With r2SCAN, we obtain for CdSe$_3$Sn$_2$ (Immm) a mean atomic volume of 26.0 Å³ per atom. Calculations on BaNb$_2$O$_6$ (Pmma) ((010) plane strained biaxially by +1.6%, remaining dimensions unchanged) with PBEsol yield an E$_{strained}$ − E$_{unstrained}$ of 6.222 meV per atom and a mean in-plane normal stress in the tension-positive convention of 4.772 GPa. With r2SCAN, we obtain for O$_7$Pb$_2$Ta$_2$ (Fd-3m) (same cell size and shape as Ca$_2$Ta$_2$O$_7$) an average nearest-neighbor distance ⟨d$_{NN}$⟩ of 2.047 angstrom and a mean bond length between the Pb site and its 2 nearest neighbours of 2.263 angstrom. Calculations on Co$_3$Mn$_4$Ni (I4/mmm) with MACE-MPA-0 (machine-learned potential) yield a wavenumber of the lowest-lying optical phonon at the Brillouin zone centre (negative if imaginary) of 157.5 cm^-1. With PBE+U, we obtain for Ca$_2$FO$_6$V$_2$ (P1) an E$_f$ of -2.99 eV/atom. Calculations on Cs$_2$F$_6$LiRh (P-3m1) with LDA+U yield a computed E$_{gap}$ of 2.20 eV. When unstrained SrPbO3 (Pnma) is measured, the band gap is 1.76 eV (optical). Calculations on SrPbO3 (I4/mcm) (on the lattice of SrRuO3) with HSE06 yield a computed smallest direct gap of 2.018 eV. In experiments on La2O7Zr2 (Fd-3m), the volume is 14.26 Å³/atom (diffraction). With r2SCAN, we obtain for La$_2$O$_7$Zr$_2$ pyrochlore a mean atomic volume of 14.4 Å³ per atom. With MS-B86bl, we obtain for CaI$_6$K$_2$Pb (Fm-3m) (remark: doubtful) a m$_h$* (harmonic average over directions) of 1.174 m0. Calculations on Al$_2$Mg$_3$Se$_6$ (R3) with r2SCAN yield an E$_f$ of -1.24 eV/atom. Calculations on C$_{18}$H$_{10}$Cl$_2$N$_2$O$_4$ (P2$_1$/c) (at 3 GPa) with r2SCAN+D3(BJ) yield a cell parameter a of 12.01 angstrom, a length of lattice vector b of 3.391 angstrom, a lattice constant c of 17.30 angstrom, a ρ of 2.029 g/cm^3, an average nearest-neighbor distance ⟨d$_{NN}$⟩ of 1.198 angstrom and a shortest N–neighbor distance in the first coordination shell of 1.084 angstrom. Calculations on As$_3$B$_7$NP$_3$ (R3m) with r2SCAN yield a ρ of 4.112 g/cm^3, an average nearest-neighbor distance ⟨d$_{NN}$⟩ of 1.909 angstrom, a cell parameter a of 3.221 angstrom, a lattice constant c of 54.92 angstrom and an average first-shell bond length around the B site of 1.965 angstrom. In the lab, Al4CoLa (Pmma) shows a volume of 18.40 Å³/atom (diffraction). Calculations on Al$_4$CoLa (Cmcm) with PBEsol yield a mean atomic volume of 18.1 Å³ per atom. With HSE06, we obtain for Ni$_2$NpPb$_2$ (I4/mmm) a computed E$_{gap}$ of 0.00 eV. With MACE-MPA-0 (machine-learned potential), we obtain for B2AsP (P-4m2) a c$_{44}$ of 124.8 GPa, a Poisson's ratio ν$_H$ in the Hill approximation of 0.271, an empirical Vickers hardness estimate of 13.51 GPa, a longitudinal sound velocity v$_l$ (polycrystalline) of 8.286 km/s, a transverse acoustic velocity v$_T$ in polycrystalline form of 4.641 km/s and a θ$_D$ from elastic constants of 658.5 K. With PET-MAD-S 1.6 (machine-learned potential), we obtain for Pb$_3$S$_3$SeZn (Pmmm) (remark: without LO-TO splitting) a highest-frequency Γ mode without LO–TO splitting of 247 cm^-1. With HSE06, we obtain for LaSSbZn (R-3m) a computed E$_{gap}$ of 0.29 eV. With MS-PBEl, we obtain for Al$_6$Co (R-3m) ((11-20)-layered antiferromagnetic order) a mean density of states in a window of roughly ±0.4 eV centred on E$_F$ of 0.404 states/eV per atom and a largest atomic spin magnetic moment of 0.846 Bohr magnetons. Calculations on C$_3$NTi$_3$V (R3m) with PET-MAD-S 1.6 (machine-learned potential) (remark: without LO-TO splitting) yield a highest-frequency Γ mode without LO–TO splitting of 700 cm^-1. Calculations on AsNb$_3$P$_3$Ta (Cm) (-4.5% (001) biaxial strain) with r2SCAN yield a longest Ta–X distance (X = first-shell neighbor) of 2.579 angstrom and a lattice strain Δd/d$_0$ of the (001) planes of 3.953 %. Calculations on Cs$_3$H$_6$Re (Fm-3m) with SCAN+rVV10 yield a mean density of states in a window of roughly ±0.2 eV centred on E$_F$ of 0.617 states/eV per atom, a spin polarization near E$_F$ of -100 % and a largest atomic spin magnetic moment of 1.898 Bohr magnetons. With SCAN+rVV10, we obtain for PtSnTe$_4$ (C2/m) a mean atomic volume of 28.6 Å³ per atom. In the lab, unstrained C34H16 (P21/c) shows a volume of 9.23 Å³/atom (100 K, diffraction). Calculations on C$_{34}$H$_{16}$ (P2$_1$/c) (-2.25% (001) biaxial strain) with rVV10 yield a mean atomic volume of 9.0 Å³ per atom. With HSE06, we obtain for ilmenite-type O$_3$TiZn (uniaxial ε_[0001] = +1%, ε$_⊥$ = 0) an effective mass of electrons of 2.65 m0.